Calculated properties

| formula | symmetry | case | theory | remark | result | experimental value |
|---|---|---|---|---|---|---|
| AlAs2Ga3SeSn | Cm | - | evGW0@r2SCAN | - | calculated energy gap 1.28 eV | - |
| La2CrMoO8 | C2 | +3% uniaxial strain along [001], other dimensions held | SevenNet-0 (machine-learned potential) | - | strain energy 4.992 meV atom⁻¹; uniaxial normal stress (compression negative) 3.615 GPa | - |
| In3Ga2P2As3 | R3m | - | PBEsol | - | elastic stiffness constant C44 29.14 GPa; Poisson's ratio (Voigt–Reuss–Hill average) 0.282; HV (empirical estimate) 4.897 GPa; vL (polycrystal) 4.554 km s⁻¹; transverse sound velocity vt of the polycrystalline aggregate 2.510 km s⁻¹; θD^el 285.3 K | - |
| CdHgMg2Te6Zn2 | P2 | +1.2% biaxial strain in the (001) plane | PBEsol | without LO-TO splitting | highest Γ-point phonon frequency 257 cm-1 | - |
| Sr3Li2Mg2P4 | P-3m1 | - | PET-OMAD-S (machine-learned potential) | - | elastic stiffness constant C44 41.60 GPa; Poisson's ratio (Voigt–Reuss–Hill average) 0.194; vL (polycrystal) 5.635 km s⁻¹; transverse sound velocity vt of the polycrystalline aggregate 3.471 km s⁻¹; θD^el 406.6 K | - |
| GeO2 | I-42d | - | PBEsol | - | low-frequency dielectric constant 5.3 | GeO2 (P42/mnm): static permittivity 14.5 (single crystal, in the basal plane, infrared reflectance) |
| Al2CO | R-3m | - | PBEsol | - | harmonic mean of the directional hole effective masses 0.626 mₑ; isotropic shear modulus μ (Hill approximation) 127.9 GPa; VRH-averaged elastic modulus E 314.7 GPa; total-energy difference E − E_P-4m2 -37.60 meV atom⁻¹; Poisson's ratio (Voigt–Reuss–Hill average) 0.230 | - |
| AgCNS | R3m | - | r²SCAN | without LO-TO splitting | highest Γ-point phonon frequency 2204 cm-1 | AgCNS (C2/c): highest zone-centre phonon 2150 cm⁻¹ (powder, Raman) |
| NaN3 | R-3m | - | SevenNet-0 (machine-learned potential) | - | formation energy per atom -0.18 eV per atom | formation enthalpy 22 kJ/mol, or 0.057 eV/atom (298 K) |
| Ba2CoCu2O2S2 | I4/mmm | at 9 GPa | HSE06 | - | calculated energy gap 0.00 eV | - |
| calcium zinc mercury arsenide Ca4Zn3HgAs4 | P1 | - | PET-MAD-S 1.6+D3(BJ) (machine-learned potential) | - | volume per atom 22.9 Å³ per atom | - |
| HfMoWC2 | R3m | - | LAK | - | density of states within about 0.2 eV of the Fermi energy 0.613 states/eV per atom | - |
| gold copper tin antimonide Au2Cu2SnSb | I4mm | +2% biaxial strain in the (001) plane | PBEsol | - | volume per atom 18.3 Å³ per atom | - |
| orthorhombic Cu2GeSe3 | Imm2 | -1% biaxial strain in the (010) plane | PET-OMat-S (machine-learned potential) | - | frequency of the lowest Γ-point optical mode (negative values denote imaginary frequencies) 50.72 cm-1 | - |
| calcium silver fluoride CaAgF4 | I4/mcm | - | PET-MAD-S 1.6 (machine-learned potential) | - | formation energy per atom -2.77 eV per atom | - |
| VRuGe | P-6m2 | - | r²SCAN | - | frequency of the lowest Γ-point optical mode (negative values denote imaginary frequencies) 82.34 cm-1 | - |